First-principles data

compound, space group, case, measured, theory, computed smallest direct gap [eV]
MgZn2Se3, Cmc21, -, -, HSE06, 2.874
Cs2InBiI6, #148, -, -, HSE06, 1.084
BSi2As, #122, at 3 GPa, -, HSE06, 0.571
ordered Ga0.75Al0.25N, #8, -, "Ga0.75Al0.25N (alloy, P63mc): band gap 3.95 eV (film, 106 nm, 300 K, spectroscopic ellipsometry)", SCAN0, 2.569
TiSn2S3Se3, #156, cell parameters taken from ZrSn2S3Se3, -, HSE06+D3(BJ), 1.164
rutile-type ZrO2, #136, at 6 GPa, "ZrO2 (monoclinic, P21/c) at ambient pressure: smallest direct gap 5.3 eV (electron energy loss spectroscopy)", LDA, 3.584
In6AlP5As2, #160, -, -, PBEsol, 0.379
wurtzite AlN, -, [0001] axis strained uniaxially by +1%, "unstrained AlN (adamantine, P63mc): band gap 6.2 eV (300 K)", revTPSS, 4.117
LaTaN2O, #26, -, "LaTaN2O (alloy, Imma): band gap 2.0 eV (optical measurement)", vdW-DF3-opt2, 1.348
Rb2NaGaI4, #10, at 2 GPa, -, B3LYP, 4.267
TiSnS4, #82, -, -, PBEsol, 1.214
NaAgO2, #15, -, -, HSE06, 3.317
NaTaAs2, #122, -, -, HSE06, 1.376
InGa3N4, Pmm2, at 8 GPa, "In0.25Ga0.75N (alloy, wurtzite, P63mc): band gap 2.71 eV (film, spectroscopic ellipsometry)", HSEsol, 2.219
CdY2PbO6, #146, cell parameters taken from CdBi2PbO6, -, HSE06, 2.626
ordered BeS0.5Se0.5, #115, "uniaxial [110] strain of +1.6%, laterally clamped", -, TASK, 3.994
ZrSn2S2Se4, #12, at 0.5 GPa, -, r2SCAN+D3(BJ), 0.909
Ba4HfGe3O12, P4/mmm, -, -, evGW0@r2SCAN, 3.745
ordered In0.25Ga0.75As0.5Sb0.5, #38, at 6 GPa, -, HSE06, 0.489
RbPtO6I, #149, -, -, r²SCAN, 2.601
Cd6Te5Se, #8, +2.25% isotropic strain within the (010) plane, -, r²SCAN, 0.769
YIn2AlN4, #6, cell parameters taken from YGa2AlN4, -, rMS-RPBEl, 1.489
PbSiS2Se2, #5, cell parameters taken from GeSiS2Se2, -, HSE06, 1.142
InAlSb2, P-4m2, -, -, r²SCAN, 0.893